{"formula": "Ca6SnPbO2", "sg": "Fm-3m", "xc": "PBE0", "computed minimum direct energy gap [eV]": 1.020}
{"formula": "C5GeSn6", "sg": "No. 156", "case": "pressurized to 2 GPa", "xc": "DFT-PBEsol", "average DOS within approximately ±0.4 eV of the Fermi level [states/eV per atom]": 0.161}
{"formula": "PtSn2Zn", "sg": "No. 164", "xc": "DFT-PBE", "formation energy [eV/atom]": -0.31}
{"formula": "ScTeCl", "case": "sheet, +1% biaxial strain in its plane", "xc": "PET-MAD-S 1.6 (machine-learned potential)", "remark": "without LO-TO splitting", "top zone-centre optical mode [1/cm]": 295}
{"formula": "NbReS6W", "case": "2D slab", "xc": "DFT-PBE", "average nearest-neighbor distance ⟨dNN⟩ [angstrom]": 2.413, "height difference Δz between the highest and lowest atoms [angstrom]": 3.208, "unit-cell parameter a [angstrom]": 3.207, "unit-cell parameter b [angstrom]": 16.65, "avg. NN distance at the Re site (6 neighbors) [angstrom]": 2.402}
{"formula": "SnZnO2", "sg": "P4mm", "xc": "PBE+D3(BJ)", "remark": "doubtful", "me* [m0]": 0.32}
{"formula": "2H-WSSe", "sg": "P63mc", "case": "+2% biaxial strain in the (0001) plane, other dimensions held", "expt.": "WSSe (P3m1): optical gap 1.9 eV (film, 1 layer, 0 K, photoluminescence)", "xc": "DFT (LDA)", "computed band gap [eV]": 0.67}
{"formula": "β-As2Mg3", "sg": "No. 164", "expt.": "As2Mg3 (Pn-3m): volume 22.70 Å³/atom (diffraction)", "xc": "DFT-r2SCAN", "volume per atom [Å³/atom]": 21.2}
{"formula": "MgPbCl2Br2", "sg": "Cm", "xc": "PET-OMat-S+D3(BJ) (machine-learned potential)", "bulk modulus K [GPa]": 18}
{"formula": "HfN2Ti", "sg": "No. 187", "xc": "DFT-PBEsol", "unit-cell parameter a [angstrom]": 3.031, "cell length c [angstrom]": 5.227, "ρ [g/cc]": 10.16, "average nearest-neighbor distance ⟨dNN⟩ [angstrom]": 2.168}
{"formula": "LaI3", "sg": "P63/m", "expt.": "LaI3 (Cmcm): band gap 3.3 eV", "xc": "WC", "computed band gap [eV]": 2.15}
{"formula": "MoNb2W2", "sg": "No. 12", "case": "ε_biax = -1% in the (001) plane", "xc": "DFT (LDA)", "unit-cell parameter a [angstrom]": 12.93, "unit-cell parameter b [angstrom]": 4.443, "cell length c [angstrom]": 2.785, "ρ [g/cc]": 13.61, "average nearest-neighbor distance ⟨dNN⟩ [angstrom]": 2.679, "minimum first-shell coordination distance d_min of Mo [angstrom]": 2.695}